First-principles data

NaTl<sub>2</sub>MnCl<sub>6</sub> (#87) / hybrid DFT (HSE06) / computed max. energy gap near E<sub>F</sub> 1.804 eV / computed energy gap between occupied and unoccupied states 1.722 eV / largest local magnetic moment (spin contribution) 3.825 μB
KCaAs (#129) / AM05 / computed max. energy gap near E<sub>F</sub> 1.394 eV / computed energy gap between occupied and unoccupied states 1.394 eV
In<sub>7</sub>GaTe<sub>4</sub>Se<sub>4</sub> (#6) / HSE06+D3(BJ) / computed max. energy gap near E<sub>F</sub> 0.763 eV / computed energy gap between occupied and unoccupied states 0.763 eV / Hill-averaged shear modulus G<sub>H</sub> 17.26 GPa / E<sub>Hill</sub> 43.66 GPa / Poisson's ratio (Hill) 0.265
Zr<sub>2</sub>N<sub>2</sub>O (#71), vanadium incorporated on the zirconium sublattice, +3% biaxial strain in the (100) plane (indexed on the ordered cell), 25% V doping / hybrid DFT (HSE06) (remark: doubtful) / computed max. energy gap near E<sub>F</sub> 2.481 eV / computed energy gap between occupied and unoccupied states 2.481 eV
MgAl<sub>2</sub>GeN<sub>4</sub> (#6), sulfur incorporated on the nitrogen sublattice (next to 1 Al, 1 Ge and 2 Mg), 1 in every 16 substituted / DFT (LDA) / computed max. energy gap near E<sub>F</sub> 1.137 eV / computed energy gap between occupied and unoccupied states 0.000 eV
Ga<sub>3</sub>Al<sub>3</sub>B<sub>2</sub>P<sub>8</sub> (#160), selenium incorporated on the phosphorus sublattice (site 1 of 8), 1 in every 24 substituted / HSEsol (remark: doubtful: the k-mesh, or the interpolation on it, may be too coarse) / computed max. energy gap near E<sub>F</sub> 0.344 eV / computed energy gap between occupied and unoccupied states 0.000 eV / M<sub>tot</sub> per cell 1 μB / largest local magnetic moment (spin contribution) 0.139 μB
CsHgAlF<sub>6</sub> (#149), neutral interstitial cesium, supercell of 27 atoms / revM06 / computed max. energy gap near E<sub>F</sub> 3.639 eV / computed energy gap between occupied and unoccupied states 3.071 eV / M<sub>tot</sub> per cell 1 μB / largest local magnetic moment (spin contribution) 0.505 μB
NiTa<sub>2</sub>O<sub>6</sub> (#136), iron incorporated on the nickel sublattice, 1 in every 4 substituted / hybrid DFT (HSE06) (remark: doubtful) / computed max. energy gap near E<sub>F</sub> 1.892 eV
Mg2Mo3O8 (P63mc) / RS-DDH (remark: doubtful: a label or description may not fit the structure that was computed) / computed max. energy gap near E<sub>F</sub> 1.915 eV / computed energy gap between occupied and unoccupied states 1.915 eV
CaWO4 (I41/a) / DD-PBE0 / computed max. energy gap near E<sub>F</sub> 6.913 eV / computed energy gap between occupied and unoccupied states 6.913 eV
Na2ZnO2 (P21/c), neutral Na vacancy (site 2 of 2), 40-atom cell / DD-RSH-CAM / computed max. energy gap near E<sub>F</sub> 2.581 eV / computed energy gap between occupied and unoccupied states 2.056 eV / M<sub>tot</sub> per cell 1 μB / largest local magnetic moment (spin contribution) 0.795 μB
CdZn7Te8 (Cm), Cu substituting for Zn (site 6 of 7), 1 in 21 / DFT (r2SCAN) / computed max. energy gap near E<sub>F</sub> 1.305 eV / computed energy gap between occupied and unoccupied states 0.000 eV
VMoNbS<sub>6</sub>, neutral sulfur vacancy (next to 1 Mo and 2 Nb) in a sheet, supercell of 27 atoms / HISS / computed max. energy gap near E<sub>F</sub> 0.694 eV / computed energy gap between occupied and unoccupied states 0.438 eV
Cd<sub>7</sub>Se<sub>5</sub>Te<sub>2</sub> (#119), neutral selenium vacancy (site 2 of 3), supercell of 28 atoms / DFT (PBEsol) (remark: doubtful: the cell's symmetry or starting geometry may have kept it from a lower structure) / computed max. energy gap near E<sub>F</sub> 0.564 eV / computed energy gap between occupied and unoccupied states 0.564 eV
Cs<sub>2</sub>Ni<sub>3</sub>S<sub>4</sub> (#69) / RS-DDH / computed max. energy gap near E<sub>F</sub> 2.550 eV / computed energy gap between occupied and unoccupied states 2.550 eV
ordered WS<sub>1.4</sub>Se<sub>0.6</sub> (#8), tellurium incorporated on the selenium sublattice (site 3 of 3), 1 in every 9 substituted / r2SCAN0 / computed max. energy gap near E<sub>F</sub> 2.307 eV / computed energy gap between occupied and unoccupied states 2.307 eV; vs experiment: WS1.4Se0.6 (alloy, P63/mmc): optical gap = 1.81 eV (1 layer, micro-photoluminescence peak)
HgTl<sub>2</sub>SnI<sub>4</sub> (#12), neutral interstitial iodine, supercell of 24 atoms / EV93 / computed max. energy gap near E<sub>F</sub> 0.963 eV / computed energy gap between occupied and unoccupied states 0.000 eV
TiAl<sub>2</sub>Br<sub>8</sub> (#15), mercury incorporated on the aluminum sublattice, 1 in every 8 substituted / HISS (remark: doubtful) / computed max. energy gap near E<sub>F</sub> 1.726 eV
Na<sub>2</sub>TeO<sub>3</sub> (#14), selenium incorporated on the oxygen sublattice (site 3 of 3), 1 in every 24 substituted / r2SCAN0 / computed max. energy gap near E<sub>F</sub> 5.110 eV / computed energy gap between occupied and unoccupied states 5.110 eV
HgZn4S2Te3 (R3m), neutral S vacancy (site 2 of 2), 40-atom cell / HISS / computed max. energy gap near E<sub>F</sub> 0.948 eV / computed energy gap between occupied and unoccupied states 0.948 eV
AlB<sub>3</sub>P<sub>3</sub>As (#6) / SCAN+rVV10 / computed max. energy gap near E<sub>F</sub> 0.540 eV / computed energy gap between occupied and unoccupied states 0.540 eV
BaAl (#166) / hybrid DFT (HSE06) (remark: doubtful) / computed max. energy gap near E<sub>F</sub> 0.347 eV / computed energy gap between occupied and unoccupied states 0.347 eV
Sn3PtS8 (R-3m), neutral S-on-Sn antisite, 24-atom cell / r2SCAN50 / computed max. energy gap near E<sub>F</sub> 3.420 eV / computed energy gap between occupied and unoccupied states 3.420 eV
TaVO5 (Pnma), Ir substituting for V, 1 in 4 / hybrid DFT (HSE06) / computed max. energy gap near E<sub>F</sub> 2.311 eV / computed energy gap between occupied and unoccupied states 2.311 eV